Computed values

| Compound | Symmetry | System | Functional | Remark | Result | experiment |
|---|---|---|---|---|---|---|
| Ta2O5 (ditantalum pentoxide) | I4/mmm | at p = 5 GPa | optB88-vdW | - | mean atomic volume 18.1 Å3/atom | Ta2O5 (Pmmm) at ambient pressure: volume 12.73 Å³/atom (diffraction) |
| Y3AlO6 | R-3 | - | r2SCAN | - | CBM effective mass 2.05 m0 | - |
| ordered In0.5Al0.5As0.5Sb0.5 | Pmm2 | +1% biaxial strain parallel to (001), zero out-of-plane strain | PBE | - | E_strain 1.643 meV/atom; mean biaxial stress (tension positive) 1.070 GPa | - |
| TiSiO4 (titanium orthosilicate) | Cmmm | with the lattice vectors of SnSiO4 | GW (G₀W₀@LDA) | - | calculated band gap 2.64 eV | - |
| ordered Sc0.8Al0.2N | R-3m | +2% isotropic strain within the (0001) plane | LDA | - | mean atomic volume 10.6 Å3/atom | - |
| SiGe3N4O2 | P1 | -0.8% uniaxial strain along [010] | PBE+D3(BJ) | - | CBM effective mass 0.39 m0 | - |
| RuCr2MoN4 | Pmm2 | on the lattice of NbCr2MoN4 | PBEsol | - | density of states N(E) averaged over approximately EF ± 0.2 eV 0.632 states/eV per atom | - |
| In2GeSnO7 | Cm | - | HSE06@PBE | - | calculated smallest valence-to-conduction band gap at the same k-point 3.480 eV | - |
| ordered CdS0.2Se0.4Te0.4 | R3m | - | SevenNet-l3i5 (machine-learned potential) | without LO-TO splitting | top zone-centre optical mode 252 cm-1 | - |
| SrPbTi2O6 | P4/mmm | -2% uniaxial strain along [001] | r2SCAN | doubtful | harmonic mean of the directional hole effective masses 1.633 m0 | - |
| Ni2Ga | P63/mmc | - | PBE | doubtful | density of states N(E) averaged over approximately EF ± 0.2 eV 0.509 states/eV per atom | - |
| WVO4 | Cmmm | - | MACE-MPA-0 (machine-learned potential) | doubtful: it relaxed to a cell whose proportions differ from the given one's by over 8% | G_VRH 75.19 GPa; E_Hill 198.8 GPa; isotropic Poisson ratio (VRH) 0.322; longitudinal sound velocity vl (polycrystalline) 6.324 km s⁻¹; vt (polycrystal) 3.241 km s⁻¹; elastic-constant Debye temperature TD 478.1 K | - |
| Ge2SSe | - | sheet, +2% biaxial strain in its plane | PBEsol | without LO-TO splitting | top zone-centre optical mode 318 cm-1 | - |
| Cd3S2Se | Cm | -1.5% isotropic strain within the (100) plane | HSE06@PBE | - | calculated smallest valence-to-conduction band gap at the same k-point 1.755 eV | - |
| ordered Ge1.5Si1.5N4 | Cc | +3% isotropic strain within the (001) plane | PBE+D3(BJ) | - | CBM effective mass 0.38 m0 | - |
| MgZn3O4 | P3m1 | -3.6% biaxial strain in the (0001) plane, other dimensions held | PBEsol | - | ⟨dNN⟩ 1.925 angstrom; minimum first-shell coordination distance d_min of O 1.910 angstrom; maximum distance from O to its first-shell neighbors 1.936 angstrom | - |
| ScSb (scandium monoantimonide) | Fm-3m | with the lattice vectors of ScAs | rev-vdW-DF2 | - | density of states N(E) averaged over approximately EF ± 0.2 eV 0.172 states/eV per atom; Fermi velocity averaged over the Fermi surface 7.955 10⁵ m/s | - |
| InSc3Al2N6 | P3m1 | - | PBEsol | - | crystal density 4.091 g/cm^3; ⟨dNN⟩ 1.998 angstrom; lattice parameter a 3.379 angstrom; c 15.92 angstrom; mean Sc-site bond distance (CN = 4) 2.066 angstrom | - |
| fluorite-type tin(IV) oxide | - | - | PBEsol | doubtful: the gap is so narrow that the bands may be crossed or inverted | calculated smallest valence-to-conduction band gap at the same k-point 1.504 eV | SnO2 (rutile, P42/mnm): band gap 3.6 eV (direct, low temperature) |
| ordered In0.5Ga0.5As0.5Sb0.5 | P3m1 | -0.8% isotropic strain within the (10-10) plane | PBE+D3(BJ) | - | calculated band gap 0.00 eV | - |
| Ti3AlB | Pm-3m | with the lattice vectors of Ti3AlC | PBE | - | density of states N(E) averaged over approximately EF ± 0.2 eV 0.569 states/eV per atom | - |
| SnZrGe2O8 | Pmm2 | - | PBE+D3(BJ) | - | mean atomic volume 11.0 Å3/atom | - |
| Na2LiNiO3 | P42/mnm | - | r2SCAN | - | magnetic moment per atom 0.00 μB per atom | - |
| YAlSe3 | R32 | - | PBEsol | - | CBM effective mass 0.64 m0 | - |
| PbSiAs2 | R3m | - | r²SCAN+D3(BJ) | doubtful: the gap is so narrow that the bands may be inverted | harmonic mean of the directional hole effective masses 0.379 m0 | - |
| ordered Sn0.125Ge0.875S0.25Se0.75 | Pm | +1.6% biaxial strain parallel to (001), zero out-of-plane strain | PBE0@PBE | - | calculated band gap 1.88 eV | - |
| MnNi2Si | Fm-3m | - | PBEsol | - | mean atomic volume 11.1 Å3/atom | - |
| ordered Cs0.5K0.5I | P-3m1 | - | HSE06@PBE | - | calculated band gap 4.66 eV | - |
| ZrSSe | P3m1 | - | MACE-MPA-0+D3(BJ) (machine-learned potential) | - | mean atomic volume 23.4 Å3/atom | - |
| wurtzite GaAs | P63mc | - | SCAN | - | mean atomic volume 22.8 Å3/atom | GaAs (F-43m): volume 22.59 Å³/atom (diffraction) |
| CuAlTe2 (copper aluminium ditelluride) | I-42d | +2.4% strain applied along the [110] axis | PBE | - | strain averaged over the two transverse directions -0.678 % | - |
| TiVO4 | Pmn21 | sheared by +4.5% between the [001] and [100] axes | LDA | - | maximum site-projected spin moment 0.813 μ_B | - |